SrPtSn2Si (space group I4mm) by PET-OMat-S (machine-learned potential) → mean atomic volume 23.9 Å^3/atom
BaSe2 (space group C2/c) by r²SCAN → mean atomic volume 33.7 Å^3/atom [experimental value: volume = 33.10 Å³/atom (diffraction)]
O4SbW (space group Pnc2) by HSE → mean atomic volume 15.4 Å^3/atom
Mo3S2Se6Ti (space group P3m1) by r2SCAN+D3(BJ) → mean atomic volume 20.1 Å^3/atom
CaPtBi2 (space group P-6m2) by r²SCAN → mean atomic volume 28.6 Å^3/atom
Cd5Hg3S8 (space group P3m1), -2% biaxial strain in the (0001) plane by r²SCAN → mean atomic volume 25.1 Å^3/atom
Mg2Sn2P3As (space group C2) by HISS → mean atomic volume 25.2 Å^3/atom
GeS2Se6Sn3 (space group P3m1), (0001)-plane biaxial strain: -1.6% by HSE06+D3(BJ) → mean atomic volume 22.6 Å^3/atom
CeHSe (space group P63/mmc) by GGA-PBEsol → mean atomic volume 17.5 Å^3/atom
Ag2LiSi (space group Fm-3m) by PET-OMat-S (machine-learned potential) → mean atomic volume 15.5 Å^3/atom
As2Fe (space group Pnnm), under an applied pressure of 2 GPa by DFT-LDA → mean atomic volume 14.2 Å^3/atom [experimental value: As2Fe (Pnnm) at ambient pressure: volume = 15.19 Å³/atom (diffraction)]
PtSSe5Sn2 (space group P3m1), under an applied pressure of 6 GPa by optB86b-vdW → mean atomic volume 21.1 Å^3/atom
Nb2Pb (space group I4/mmm) by r²SCAN → mean atomic volume 19.9 Å^3/atom
KBaBi (space group F-43m) by WC → mean atomic volume 47.3 Å^3/atom
Mo7Ta (space group P4/mmm) by r2SCAN+SOC → mean atomic volume 15.9 Å^3/atom
AsLaO6Ra2 (space group Fm-3m) by PET-MAD-S 1.6 (machine-learned potential) → mean atomic volume 15.4 Å^3/atom
Br6HgKLa (space group P312), under an applied pressure of 1 GPa by GGA-PBEsol → mean atomic volume 34.4 Å^3/atom
HfHg3N6Ti2 (space group C2/m) by HSE → mean atomic volume 13.6 Å^3/atom
Cr4Ni (space group Fmmm) by r²SCAN → mean atomic volume 11.1 Å^3/atom
AlBrS (space group C2/m) by PET-OMat-S+D3(BJ) (machine-learned potential) → mean atomic volume 25.4 Å^3/atom
GaHfIr2 (space group I4/mmm), (001)-plane biaxial strain: -0.8% by HSE03+SOC → mean atomic volume 15.4 Å^3/atom
BiF6KNaRb (space group F-43m) by GGA-PBEsol → mean atomic volume 18.0 Å^3/atom
Hf4N (space group Pm-3m) by PET-OMat-S (machine-learned potential) → mean atomic volume 18.3 Å^3/atom
OZn (space group R3m) by GGA-PBEsol → mean atomic volume 11.8 Å^3/atom [experimental value: OZn (P63mc): volume = 11.90 Å³/atom (293 K, diffraction)]
Ge3Y4Zn (space group P4/mmm) by BLYP → mean atomic volume 23.9 Å^3/atom
Cu2GeTe4Zn (space group I-42m), uniaxial strain ε = -3% along [110] by HISS → mean atomic volume 26.7 Å^3/atom
LaAuZnGa2 (space group I-4m2) by OFR2 → mean atomic volume 19.6 Å^3/atom
CuPd3Pt2 (space group P4/mmm) by HSE → mean atomic volume 14.5 Å^3/atom
Fr4ClBr3 (space group Pm-3m) by vdW-DF2 → mean atomic volume 52.3 Å^3/atom
C2Hf4InP (space group P-6m2) by TM → mean atomic volume 16.1 Å^3/atom
MgIr3 (space group Imm2) by HSE → mean atomic volume 14.2 Å^3/atom
Hf5S6Ti (space group P-62m), (0001)-plane biaxial strain: +1% by GGA-PBEsol → mean atomic volume 16.5 Å^3/atom